[DFT-PBE] GaAl₆Sb₇ in I4̄m2, +0.5% biaxial strain in the (001) plane: theoretical smallest direct gap = 0.911 eV
[MACE-MPA-0+D3(BJ) (machine-learned potential)] ordered Hf₀.₆Zr₀.₄S₀.₆Se₁.₄ in P3m1, -1.5% biaxial strain in the (0001) plane: strain energy E_s = 4.713 meV/atom, mean in-plane normal stress in the tension-positive convention = -2.216 GPa
[DFT-PBEsol] Cs₄AlVP₄ in I222 (remark: doubtful: the gap is so narrow that the bands may be crossed or inverted): theoretical smallest direct gap = 0.213 eV
[DFT-PBE] WSeTe, isolated sheet: min. optical phonon freq. at Γ (imag. as negative) = 137.7 cm⁻¹
[DFT-PBE] ordered Be₅Zn₀.₅Cd₀.₅O₆ in P1, +3% biaxial strain in the (010) plane (remark: doubtful): hole effective mass (harmonic mean over directions) = 1.590 m0
[SCC-DFTB (tight binding)] hcp Ag in P63/mmc, -0.5% uniaxial strain along [0001]: min. optical phonon freq. at Γ (imag. as negative) = 39.90 cm⁻¹
[r2SCAN+rVV10] PdN6H12O4 in C2/m: shortest H–neighbor distance in the first coordination shell = 1.017 Å, longest H–X distance (X = first-shell neighbor) = 1.018 Å
[DFT-PBE] LaYH₆O₆ in P6̄, -2.4% biaxial strain in the (0001) plane: conduction-band effective mass = 0.52 m0
[DFT-PBEsol] HfZr₃C₃N in R3m, +1.6% biaxial strain in the (11-20) plane: average volume per atom = 12.7 Å³ per atom
[DFT-PBE] Li₂AgP in P6₃/mmc: average volume per atom = 15.7 Å³ per atom
[DFT-PBEsol] FeZn13 in C2/m: average volume per atom = 13.8 Å³ per atom [experimental value: volume 14.66 Å³/atom (293 K, diffraction)]
[DFT-PBEsol] Ru₂Co₅Ge₂Si₂ in P3m1: ΔH_f = -0.23 eV atom⁻¹
[DFT-r2SCAN] silver bismuth tetraiodide (AgBiI₄) in Imma, +4.5% shear strain between [100] and [001]: strain energy E_s = 1.586 meV/atom, shear stress component = 0.280 GPa
[DFT-PBEsol] NiSi in Pmmn, -0.75% uniaxial strain along [100]: average volume per atom = 11.3 Å³ per atom [experimental value: unstrained NiSi (Pnma): volume 12.15 Å³/atom (diffraction)]
[MACE-MPA-0+D3(BJ) (machine-learned potential)] Cu₂GaBS₄ in I4̄ (remark: without LO-TO splitting): highest-frequency Γ mode without LO–TO splitting = 567 cm⁻¹
[SevenNet-l3i5 (machine-learned potential)] Cu₃ZnF₈ in Cmmm: min. optical phonon freq. at Γ (imag. as negative) = 29.19 cm⁻¹
[optB88-vdW] ordered NiZnSb₀.₅As₀.₅ in P4mm, -1.5% uniaxial strain along [001]: DOS within ~0.2 eV of E_F = 0.438 states/eV per atom
[DFT-PBE] ordered Ge₀.₅Si₀.₅O₂ in I4̄, -1% uniaxial strain along [100]: theoretical bandgap = 4.62 eV
[DFT-PBE] MgCd₅S₃Se₃ in P3m1, -1.5% biaxial strain in the (0001) plane: theoretical bandgap = 0.80 eV
[PBE+D3(BJ)] gallium(II) sulfide (GaS) in R3̄m: lattice constant a = 3.601 Å, c-axis lattice parameter = 23.07 Å, density = 3.914 g/cm3, average nearest-neighbor distance = 2.345 Å, shortest distance between gallium and a neighbouring atom = 2.345 Å [experimental value: a = 3.605, c = 23.45 Å (3-layer polytype, powder X-ray diffraction); GaS (hexagonal, P63/mmc): density 3.75 g/cm³]
[DFT-PBE] ordered Ba₀.₅Sr₀.₅ZrO₃ in Cmmm: theoretical smallest direct gap = 3.396 eV
[DFT-PBE] ordered NiSe₀.₅S₀.₅ in P6̄m2: DOS within ~0.2 eV of E_F = 0.654 states/eV per atom, mean magnitude of the group velocity on the Fermi surface = 3.465 10⁵ m/s
[DFT-PBE] Ta2NbMoC4 in R3m: ΔH_f = -0.45 eV atom⁻¹
[DFT (LDA)] ordered Mo₀.₇₅W₀.₂₅Se₂ in Pmm2: ΔH_f = -0.69 eV atom⁻¹
[DFT-PBE] CoAg in P3̄m1: magnetic moment per atom = 0.84 Bohr magnetons per atom
[DFT-PBEsol] silica (SiO₂) in Ima2, -2% uniaxial strain along [100]: longest O–X distance (X = first-shell neighbor) = 1.623 Å
[Stillinger-Weber (force field)] ordered Cd₀.₈Zn₀.₂Se₀.₄Te₀.₆ in Imm2: K_0 = 48 GPa
[DFT-PBE] TaNbO₅ in Pmm2, +1% uniaxial strain along [001], other dimensions held: hole effective mass (harmonic mean over directions) = 1.955 m0, strain energy E_s = 1.227 meV/atom, applied uniaxial stress (σ > 0 for tension) = 3.439 GPa
[optB88-vdW] 3R-WS2 in R3m, +2% biaxial strain in the (10-10) plane, other dimensions held: strain energy E_s = 6.931 meV/atom, mean in-plane normal stress in the tension-positive convention = 2.870 GPa
[DFT-r2SCAN] rhombohedral BiFeO3 in R3c, +1% uniaxial strain along [0001] (remark: not the ground state): largest local magnetic moment (spin contribution) = 4.127 Bohr magnetons, strain energy E_s = 0.377 meV/atom, applied uniaxial stress (σ > 0 for tension) = 1.239 GPa [experimental value: BiFeO3 (R3c): ordered moment 3.9 μB (for Fe, give or take 0.2, including the spin that spreads onto neighbouring oxygen, at 5 K, by inelastic neutron scattering, on a single crystal)]
[PET-MAD-S 1.6 (machine-learned potential)] SiSn in R3m: ΔH_f = 0.17 eV atom⁻¹
[PET-OMat-S (machine-learned potential)] Fe2CoPt2Ru3 in Pmm2: K_0 = 149 GPa